Benchmark for NbN (Fm-3m)

Bulk modulus
- calculated, PBE+SOC: 308.4 GPa
- calculated, revTPSS: 324 GPa
- calculated, AM05: 335.3 GPa
- calculated, SevenNet-l3i5 (machine-learned potential): 301.5 GPa
- calculated, r2SCAN0: 354 GPa
- calculated, revPBE+D3: 335 GPa
- calculated, PW91: 308.9 GPa
- calculated, HSEsol: 364 GPa
- calculated, r²SCAN: 325.1 GPa
- calculated, PBE+D3: 328 GPa
- calculated, PBE0: 348 GPa
- calculated, GGA-PBE: 309.2 GPa
- calculated, GGA-PBEsol: 335.9 GPa
- calculated, HSE06+D3: 372 GPa
- experiment: 319 GPa (on a polycrystal)
- experiment: 292 GPa (single crystal, from measured single-crystal elastic constants)
- experiment: 348 GPa

Melting point
- calculated, PET-MAD corrected by r2SCAN, by thermodynamic integration: 3008 K
- experiment: 2300 °C, or 2573 K (cubic (A1))
- experiment: 2477 K (cubic, approximate, uncertain owing to nitrogen loss)
- experiment: 2330 °C, or 2603 K (cubic B1)

Band gap
- calculated, r²SCAN: 0.00 eV
- calculated, PW91: 0.00 eV
- calculated, PBE+rVV10L: 0.00 eV
- calculated, r2SCAN+SOC: 0.00 eV
- calculated, WC: 0.00 eV
- calculated, PBEsol+SOC: 0.00 eV
- calculated, HSE12s: 0.00 eV
- calculated, DFT-LDA: 0.00 eV
- calculated, RPBE: 0.00 eV
- calculated, HSE: 0.00 eV
- calculated, LDA+SOC: 0.00 eV
- calculated, AM05: 0.00 eV
- calculated, GGA-PBE: 0.00 eV
- calculated, GGA-PBEsol: 0.00 eV
- experiment: 0 eV (δ, cubic, a metal, no gap)

Lattice constant a
- calculated, SCAN: 4.404 Å
- calculated, GGA-PBE: 4.419 Å
- calculated, AM05: 4.373 Å
- calculated, r2SCAN-L: 4.42 Å
- calculated, PBE0: 4.38 Å
- calculated, r2SCAN0: 4.379 Å
- calculated, RPBE: 4.442 Å
- calculated, HSE: 4.379 Å
- calculated, DFT-LDA: 4.357 Å
- calculated, MS2: 4.397 Å
- calculated, GGA-PBEsol: 4.378 Å
- calculated, vdW-DF3-opt2: 4.403 Å
- calculated, r²SCAN: 4.411 Å
- calculated, optB88-vdW: 4.426 Å
- experiment: 4.419 Å (rock-salt)
- experiment: 4.42 Å (rock salt)
- experiment: 4.382 Å (diffraction)

Young's modulus
- calculated, revPBE+D3: 374 GPa
- calculated, PET-MAD-S 1.6 (machine-learned potential): 203.2 GPa
- calculated, r²SCAN: 347 GPa
- calculated, GGA-PBE: 330.7 GPa
- calculated, MACE-MPA-0 (machine-learned potential): 179.8 GPa
- calculated, PET-OMat-S (machine-learned potential): 191.5 GPa
- calculated, rev-vdW-DF2: 335.6 GPa
- calculated, r2SCAN+SOC: 338.2 GPa
- calculated, DFT-LDA: 380 GPa
- calculated, HSE: 381.5 GPa
- calculated, BEEF-vdW: 324 GPa
- calculated, SCAN: 355 GPa
- calculated, LAK: 329 GPa
- calculated, GGA-PBEsol: 361.7 GPa
- experiment: 400 GPa (sound velocity)
- experiment: 360 GPa (cubic, 298 K)

Poisson's ratio
- calculated, HSE: 0.308
- calculated, vdW-DF3-opt2: 0.318
- calculated, optB88-vdW: 0.318
- calculated, DFT-LDA: 0.316
- calculated, r2SCANh: 0.321
- calculated, r²SCAN: 0.323
- calculated, SCAN: 0.319
- calculated, PET-OMAD-S (machine-learned potential): 0.294
- calculated, HSE06+D3: 0.301
- calculated, GGA-PBE: 0.314
- calculated, PBE+D3: 0.316
- calculated, WC: 0.322
- calculated, GGA-PBEsol: 0.321
- calculated, vdW-DF-cx: 0.318
- experiment: 0.26 (sound velocity)

C44
- calculated, r2SCAN+D3: 74.8 GPa
- calculated, HSE: 87.81 GPa
- calculated, GGA-PBEsol: 79.94 GPa
- calculated, AM05: 78.88 GPa
- calculated, BEEF-vdW: 68.9 GPa
- calculated, PBE+SOC: 70.15 GPa
- calculated, rVV10: 64.6 GPa
- calculated, vdW-DF-cx: 76.63 GPa
- calculated, DFT-LDA: 83.14 GPa
- calculated, WC: 78.23 GPa
- calculated, r²SCAN: 73.7 GPa
- calculated, rev-vdW-DF2: 73.9 GPa
- calculated, r2SCAN+SOC: 74.34 GPa
- calculated, GGA-PBE: 74.54 GPa
- experiment: 117 GPa (295 K, neutron scattering)

Debye temperature
- calculated, MACE-MPA-0 (machine-learned potential): 426.6 K
- calculated, SevenNet-l3i5 (machine-learned potential): 377.6 K
- calculated, AM05: 611.5 K
- calculated, GGA-PBEsol: 612.7 K
- calculated, GGA-PBE: 600.4 K
- calculated, PBE+SOC: 576.7 K
- calculated, HSE: 630.1 K
- calculated, DFT-LDA: 626.7 K
- calculated, PET-OMAD-S (machine-learned potential): 675.7 K
- calculated, r2SCAN+SOC: 593.9 K
- calculated, r²SCAN: 594.1 K
- calculated, BLYP: 544.9 K
- calculated, optB88-vdW: 594 K
- calculated, vdW-DF-cx: 604.7 K
- experiment: 363 K (calorimetric, heat capacity)

Density
- calculated, r²SCAN: 8.27 g/cm³
- calculated, DFT-LDA: 8.583 g/cm³
- calculated, r2SCAN+rVV10: 8.32 g/cm³
- calculated, GGA-PBE: 8.23 g/cm³
- calculated, GGA-PBEsol: 8.464 g/cm³
- experiment: 8.47 g/cm³ (cubic, 298 K)
- experiment: 8.43 g/cm³ (B1 (NaCl))

C12
- calculated, GGA-PBEsol: 146.2 GPa
- calculated, B3LYP: 153 GPa
- calculated, RPBE: 136.3 GPa
- calculated, revPBE: 128 GPa
- calculated, optB88-vdW: 128 GPa
- calculated, vdW-DF2: 121 GPa
- calculated, optB86b-vdW: 128 GPa
- calculated, r2SCAN+D3: 135 GPa
- calculated, r²SCAN: 149.3 GPa
- calculated, GGA-PBE: 138.6 GPa
- calculated, PW91: 142.9 GPa
- calculated, HSEsol: 138 GPa
- calculated, HSE: 136 GPa
- calculated, DFT-LDA: 148.7 GPa
- experiment: 134 GPa (295 K, neutron scattering)